DFT results

LDA (VWN) run on CaPd2Ge2 in I4/mmm finished: calculated band gap E_g = 0.00 eV [lab value: band gap 0 eV (a metal, no gap)]
GW (G₀W₀@PBE) run on InAlO3 in R-3c finished: calculated band gap E_g = 3.65 eV
GGA-PBEsol run on ordered Sn0.2Si0.8C in P3m1, under biaxial strain of +0.75% in the (0001) plane finished: calculated band gap E_g = 0.82 eV
GW (G₀W₀@PBEsol) run on rutile TiO2 in P42/mnm finished: calculated band gap E_g = 3.13 eV [lab value: band gap 3.1 eV (rutile)]
rev-vdW-DF2 run on rocksalt CsF, under biaxial strain of +3% in the (001) plane finished: calculated band gap E_g = 4.96 eV [lab value: unstrained CsF (rocksalt, Fm-3m): band gap 9.9 eV]
LDA (VWN) run on NbWCo6 in P-6m2 finished: calculated band gap E_g = 0.00 eV
GGA-PBE run on CdGeI6, sheet, +0.8% biaxial strain in its plane finished: calculated band gap E_g = 0.32 eV
HSE06@PBE run on ordered Ca0.25Sr0.75O2 in R-3 finished: calculated band gap E_g = 5.31 eV